Simulation summary

Q: What does MACE-MPA-0 (machine-learned potential) give for Li6MnCl8 [Fm-3m, #225]?
A: The bulk modulus B is 34 GPa.

Q: What does PBE+D3(BJ) give for MgCd3O4 [Pm-3m]?
A: The bulk modulus B is 140 GPa.

Q: What does DFT (PBE) give for TaNbAsP [Imm2, #44]?
A: The bulk modulus B is 182 GPa.

Q: What does PET-OMat-S (machine-learned potential) give for Pb10S8TeSe [P-1, #2]?
A: The bulk modulus B is 47 GPa.

Task: estimate the PET-OMAD-S (machine-learned potential) result for cubic InP [F-43m, #216].
Answer: bulk modulus B 63 GPa
When it is measured, the bulk modulus is 71.1 GPa (zincblende, single crystal, 300 K, from measured elastic constants, ultrasonic wave velocities).

Q: What does DFT (PBE) give for Sb3Se8 [R-3, #148] (remark: doubtful: it relaxed to a cell whose proportions differ from the given one's by over 8%)?
A: The bulk modulus B is 25 GPa.

Task: estimate the SevenNet-0 (machine-learned potential) result for PbScAlSnO6 [R3, #146].
Answer: bulk modulus B 134 GPa

Task: estimate the EAM (force field) result for Fe2CoPd [P4/mmm, #123].
Answer: bulk modulus B 159 GPa

Task: estimate the MACE-MPA-0 (machine-learned potential) result for Ti3Co3Si2Ge [P-6].
Answer: bulk modulus B 186 GPa

Task: estimate the SevenNet-0 (machine-learned potential) result for MgZn3CdO5 [Cm, #8].
Answer: bulk modulus B 118 GPa

Q: What does PET-OMat-S (machine-learned potential) give for Si3C [Imm2]?
A: The bulk modulus B is 125 GPa.

Q: What does DFT (PBEsol) give for cubic BAs [F-43m]?
A: The bulk modulus B is 141 GPa.
As measured, it has a bulk modulus of 142 GPa (cubic, single crystal).

Q: What does PET-MAD-S 1.6+D3(BJ) (machine-learned potential) give for Sc2AlIn3N6 [Cm]?
A: The bulk modulus B is 150 GPa.

Q: What does DFT (PBE) give for Hg2SSe [P3m1, #156]?
A: The bulk modulus B is 46 GPa.

Task: estimate the SevenNet-l3i5 (machine-learned potential) result for MgZnGe2O6 [R3, #146].
Answer: bulk modulus B 161 GPa

Q: What does PET-MAD-S 1.6 (machine-learned potential) give for B3 ZnO?
A: The bulk modulus B is 147 GPa.
Experiment gives ZnO (wurtzite (B4), P63mc) a bulk modulus of 144 GPa (ultrasonic pulse technique).

Task: estimate the SevenNet-0 (machine-learned potential) result for MnCoB2 [Pmn21, #31].
Answer: bulk modulus B 249 GPa

Task: estimate the MACE-MPA-0+D3(BJ) (machine-learned potential) result for Hf2Zr2S3Se5 [P3m1].
Answer: bulk modulus B 36 GPa

Q: What does r2SCAN meta-GGA give for CdHg3Te4 [P-43m, #215]?
A: The bulk modulus B is 40 GPa.

Task: estimate the SevenNet-0+D3(BJ) (machine-learned potential) result for ScIn2Al2N5 [R3m, #160].
Answer: bulk modulus B 162 GPa

Task: estimate the PET-OMat-S (machine-learned potential) result for FeNiSi4 [R-3m, #166].
Answer: bulk modulus B 144 GPa

Q: What does EAM (force field) give for Cu3Au-type PdCu3?
A: The bulk modulus B is 123 GPa.

Task: estimate the DFT (PBEsol) result for Li3TlTe3 [Pm-3m].
Answer: bulk modulus B 30 GPa

Q: What does PET-OMAD-S (machine-learned potential) give for SnSi4Ge3C2 [Imm2, #44]?
A: The bulk modulus B is 103 GPa.

Q: What does SevenNet-0 (machine-learned potential) give for HfTi2VO8 [Cm, #8]?
A: The bulk modulus B is 155 GPa.

Task: estimate the MACE-MPA-0 (machine-learned potential) result for Ti2NbN3 [Immm, #71].
Answer: bulk modulus B 268 GPa

Task: estimate the PET-OMat-S+D3(BJ) (machine-learned potential) result for W3MoSe4Te3S [Pm, #6].
Answer: bulk modulus B 54 GPa

Q: What does DFT (PBE) give for Li2CaAg3 [P-3m1, #164]?
A: The bulk modulus B is 38 GPa.

Q: What does SevenNet-0 (machine-learned potential) give for ZrSiC2 [P63mc, #186]?
A: The bulk modulus B is 183 GPa.

Task: estimate the DFT (PBEsol) result for MgSiO3 [C2/m, #12].
Answer: bulk modulus B 137 GPa
Experiment gives MgSiO3 (GdFeO3-type perovskite, Pnma) a bulk modulus of 254 GPa (isothermal, from high-pressure compression).

Task: estimate the MACE-MPA-0+D3(BJ) (machine-learned potential) result for Bi2InSbTe6 [Pm, #6].
Answer: bulk modulus B 35 GPa

Task: estimate the DFT (PBEsol) result for Cd2HgS2Te [P3m1, #156].
Answer: bulk modulus B 53 GPa